Calculated properties

compound, space group, system, method, remark, result, experiment
orthorhombic intermetallic La4PtZn2Pd, #25, -, r2SCAN+rVV10, -, DOS near EF (about ±0.2 eV) 0.903 states/eV per atom, -
NaMnAsO4, I-4, -, HSEsol, -, maximum spin magnetic moment on a single atom 4.510 Bohr magnetons, -
ZnWO4, P2/c, -, PET-OMAD-S (machine-learned potential), -, Hill shear modulus 49.97 GPa; Young's modulus (Voigt–Reuss–Hill average) 135.2 GPa; Poisson's ratio (Hill) 0.353; longitudinal wave velocity of the polycrystalline aggregate 5.268 km s⁻¹; vt (polycrystal) 2.511 km s⁻¹; elastic Debye temperature θD 378.8 K, -
tetragonal intermetallic Mn5Fe2Ni7, #123, (001) in-plane biaxial strain of +2.4%, r²SCAN, -, volume per atom 12.5 Å³/atom, -
Mg4TaAg5, P4/mmm, -, r²SCAN, -, DOS near EF (about ±0.2 eV) 0.396 states/eV per atom, -
rhombohedral cadmium scandium tin oxide (CdSc2SnO6), #146, uniaxially strained by -1% along [0001], r²SCAN, -, ⟨ε⊥⟩ 0.255 %, -
LaAuTe2, Pc, -, optPBE-vdW, -, formation enthalpy -0.93 eV atom⁻¹, -
tetragonal ordered CdS0.4Se0.6, #139, -, LDA, doubtful: it includes the strain energy of another functional's geometry, formation enthalpy -0.53 eV atom⁻¹, -
monoclinic rubidium lead chloride (Rb2PbCl4), #12, -, PBEsol, -, calculated bandgap energy 3.23 eV, -
cubic Rb2MnFeC6N6, #225, using the Cs2MnFeC6N6 cell parameters, LDA, "doubtful: a control may not isolate what it is meant to, or may not be quite as described", maximum spin magnetic moment on a single atom 4.518 Bohr magnetons, -
EuZnIn, Imm2, "+1.6% biaxial strain in the (001) plane, other dimensions held", HSE06, -, net spin moment 2.40 μ_B/atom, "unstrained EuZnIn (alloy, Imma): saturation moment per atom = 2.333 μB (in a saturating field, 5 K, magnetisation)"
orthorhombic ordered Sn0.4Ge0.3Si0.3, #44, -, r²SCAN, -, maximum first-shell Si–neighbour separation r_max 2.593 Å, -
orthorhombic intermetallic Ba3Sn5, #63, (001) in-plane biaxial strain of +3%, PBEsol, -, volume per atom 35.3 Å³/atom, unstrained Ba3Sn5 (Cmcm): volume = 34.51 Å³/atom (diffraction)
BaP2O4H4, Ccce, -0.5% uniaxial strain along [001], HSE06+D3(BJ), -, calculated minimum vertical band gap 6.755 eV; hole effective mass (harmonic mean over directions) 1.475 m_0, -
monoclinic Pb4Sn2S3Se3, #8, -, HSE06, -, unit cell dimension a 22.23 Å; b 4.252 Å; lattice constant c 7.481 Å; calculated density 6.970 g/cm3; avg. NN distance rNN 2.821 Å; conventional-cell β 109.5 degrees, -
Fe6IrPdAl8, I4/mmm, -, BEEF-vdW, -, DOS near EF (about ±0.4 eV) 0.828 states/eV per atom; degree of spin polarisation around EF -50.39 %; maximum spin magnetic moment on a single atom 0.852 Bohr magnetons, -
hexagonal hafnium zirconium platinum antimonide (Hf3Zr3PtSb2), #189, (0001) in-plane biaxial strain of +2%, MS-B86bl, -, DOS near EF (about ±0.2 eV) 0.524 states/eV per atom; average in-plane stress (tensile positive) 4.475 GPa, -
rhombohedral scandium hafnium oxide (Sc5Hf3O8), #166, -, HSE06, -, DOS near EF (about ±0.4 eV) 0.323 states/eV per atom, -
cubic intermetallic HfAg4Zn, #216, -, PET-OMat-S (machine-learned potential), -, lowest optical-branch frequency at the BZ center (negative for an imaginary mode) -46.46 cm-1, -
Y4Zn3Ga, R-3m, +1.2% uniaxial strain along [1-100], r²SCAN, -, DOS near EF (about ±0.2 eV) 0.764 states/eV per atom; strain energy per atom 0.969 meV per atom; axial stress under uniaxial loading (tensile positive) 1.235 GPa, -
monoclinic ordered GaP0.5As0.5, #8, (010) in-plane biaxial strain of +2%, HSE06, -, calculated minimum vertical band gap 1.619 eV, "GaP0.5As0.5 (alloy, F-43m): smallest direct gap = 2.04 eV (polycrystal, 1e+17 carriers per cm³, 300 K, electroreflectance)"
tetragonal intermetallic IrMn, #123, (001) in-plane biaxial strain of +1%, LDA, -, DOS near EF (about ±0.4 eV) 0.988 states/eV per atom; maximum spin magnetic moment on a single atom 1.658 Bohr magnetons; magnetocrystalline anisotropy energy (positive for an easy axis) 0.315 meV per atom; magneto-crystalline anisotropy energy (MAE) per volume (positive values favour an easy axis) 4.068 MJ/m³; orbital moment of the most magnetic element 0.043 Bohr magnetons; strain energy per atom 4.037 meV per atom, -
rhombohedral Sn2Ge5Se7, #166, (0001) in-plane biaxial strain of +1.5%, r²SCAN, -, unit cell dimension a 4.105 Å; lattice constant c 68.93 Å; calculated density 5.712 g/cm3; avg. NN distance rNN 2.873 Å; minimum first-shell coordination distance d_min of Ge 2.841 Å; maximum first-shell Ge–neighbour separation r_max 2.849 Å, -
Sr3Sb2O8, R-3m, -1% biaxial strain in the (0001) plane, evGW@r2SCAN, -, calculated bandgap energy 5.73 eV, -
hexagonal elemental nitrogen, #194, under 1 GPa, rev-vdW-DF2, -, median energy of optical transitions 10.79 eV, -
monoclinic scandium zirconium tantalum nitride (Sc2ZrTaN4), #10, uniaxially strained by +2.25% along [001], PET-OMat-S (machine-learned potential), -, strain energy per atom 6.124 meV per atom; axial stress under uniaxial loading (tensile positive) 7.721 GPa, -
Cu5Co3PtNi, P4mm, -, EAM (force field), -, volume per atom 11.7 Å³/atom, -
cubic intermetallic Y3Tl, #221, (111) in-plane biaxial strain of -1.5%, OFR2, -, volume per atom 27.2 Å³/atom, -
tetragonal intermetallic Ti2Ag, #139, uniaxially strained by +0.75% along [100], r²SCAN, -, DOS near EF (about ±0.2 eV) 0.555 states/eV per atom; Fermi-surface average of vF 3.821 10⁵ m/s; strain energy per atom 0.206 meV per atom; axial stress under uniaxial loading (tensile positive) 0.894 GPa, -
monoclinic C8H6Se2, #14, using the C8H6S2 cell parameters, HSE06+D3(BJ), -, calculated bandgap energy 3.09 eV, -
rhombohedral intermetallic Sc4RhNi2Ga, #166, -, vdW-DF3-opt2, -, DOS near EF (about ±0.2 eV) 0.643 states/eV per atom, -
Ru3Rh, Pmm2, on the lattice of Ru3Co, LDA, -, DOS near EF (about ±0.2 eV) 0.823 states/eV per atom; Fermi-surface average of vF 5.421 10⁵ m/s, -